At the DFT-PBEsol level, tetragonal NpRh2Ge2 (I4/mmm) shows a net magnetization of 0.8 μ_B/atom. At the MACE-MPA-0 (machine-learned potential) level, Li_Au in tetragonal CaAuGa6 (P4/mmm) (on 1 of 4 sublattice sites) shows an energy of substitution of 0.6 eV. According to r2SCAN+SOC, the (0 1 0) facet of orthorhombic NbPtGe (Pnma) (5.9 Å thick layer) has a calculated electronic band gap of 0.0 eV. Measurements on bulk NbPtGe (Pnma) find a band gap of 0 eV (metallic, no gap). At the DFT (r2SCAN) level, C_N (next to 2 Ge and 2 Si) in orthorhombic SnGe2Si3N8 (Imm2) (on 1 of 16 sublattice sites) (remark: doubtful) shows a net magnetic moment of the simulation cell (spin only) of 0.500 μB and a largest local spin magnetic moment μ_spin of 0.167 μB. According to PET-OMat-S (machine-learned potential), Vac_Al^× (site 3 of 3) in monoclinic Al3B5N5P3 (Cm) (vs. pure elements, 32 atoms/cell) (remark: doubtful: it includes the strain energy of another functional's geometry) has a formation energy of 4.7 eV. According to DFT-PBEsol, SrCaPd2CuGe3 (P1) has a calculated electronic band gap of 0.0 eV. At the r2SCAN+SOC level, a neutral Si vacancy (site 2 of 3) in Sr3La3Si4 (C2) (30-atom cell) shows a density of states N(E) averaged over approximately EF ± 0.4 eV of 0.518 states/eV per atom. According to M11, P_Se in tetragonal NaAlSe2 (I-42d) (on 1 of 16 sublattice sites) (remark: doubtful) has a calculated largest gap near EF of 6.248 eV. At the AM05 level, tetragonal Ti2TaZn (P4/mmm) shows a calculated electronic band gap of 0.0 eV. At the DFT-PBEsol level, Al_Mn in rhombohedral Ag4Mn3Te8 (R-3m) (on 1 of 6 sublattice sites) shows a density of states N(E) averaged over approximately EF ± 0.4 eV of 0.559 states/eV per atom, a spin polarization around the Fermi energy of 3.62 %, a net magnetic moment of the simulation cell (spin only) of 15.93 μB and a largest local spin magnetic moment μ_spin of 3.378 μB. According to DFT-PBEsol, Si_Te^× in orthorhombic Sc5Si2Te (Fmmm) (supercell of 32 atoms) has a density of states N(E) averaged over approximately EF ± 0.4 eV of 1.253 states/eV per atom. At the PET-MAD-S 1.6 (machine-learned potential) level, the (110) surface of Ba5AuAg4 (P4/mmm) (8.5 Å film) shows a surface energy γ of 0.5 J/m². According to hybrid DFT (HSE06), Sb_Sn in monoclinic SnGe4 (C2/m) (on 1 of 6 sublattice sites) has a density of states N(E) averaged over approximately EF ± 0.4 eV of 0.180 states/eV per atom. At the r2SCAN+SOC level, Ta substituting for Ca in Sr2CaAu2 (P4/mbm) (1 in 6) (remark: doubtful: it includes the strain energy of another functional's geometry) shows an energy of substitution of 3.4 eV. At the DFT-PBEsol level, Zr2Ti4CrN7 (I4/mmm) (remark: not the ground state; doubtful) shows a density of states N(E) averaged over approximately EF ± 0.4 eV of 0.408 states/eV per atom. At the hybrid DFT (HSE06) level, the (1 1 0) facet of cubic LiTaRuSi (F-43m) (14.8 Å thick layer) shows a calculated electronic band gap of 0.0 eV. At the SOGGA11 level, Vac_Sc^× (next to 2 As, 1 Ge and 3 Te) in monoclinic Sc4GeAsTe2 (P2/m) (supercell of 32 atoms) shows a density of states N(E) averaged over approximately EF ± 0.4 eV of 0.227 states/eV per atom. According to MACE-MPA-0 (machine-learned potential), tetragonal LaCuNiGe2 (P4/nmm) has a formation energy from the elements of -0.7 eV atom⁻¹. According to DFT (r2SCAN), cubic IrRhAl2 (Fm-3m) has a formation energy from the elements of -1.1 eV atom⁻¹. According to DFT-PBEsol, Vac_Hf^× (site 1 of 2) in monoclinic Hf3GeO8 (P2/m) (supercell of 24 atoms) has a net magnetic moment of the simulation cell (spin only) of 4 μB and a largest local spin magnetic moment μ_spin of 0.756 μB. At the DFT (LDA) level, Cd_Pt in fluorite-type PtSn2 (on 1 of 8 sublattice sites) (remark: doubtful) shows a density of states N(E) averaged over approximately EF ± 0.4 eV of 0.439 states/eV per atom. At the hybrid DFT (HSE06) level, Al_Sn (next to 3 Si and 1 Sn) in trigonal Sn5Ge7Si4 (P3m1) (on 1 of 15 sublattice sites) (remark: doubtful) shows an energy of substitution of -0.4 eV. At the DFT (r2SCAN) level, a neutral O interstitial in Ca6Pt5Au (Immm) (24-atom cell) shows a maximum displacement of a host atom from its unrelaxed position of 0.698 Å. At the DFT-PBEsol level, orthorhombic GdScO3 shows a K0 of 175 GPa.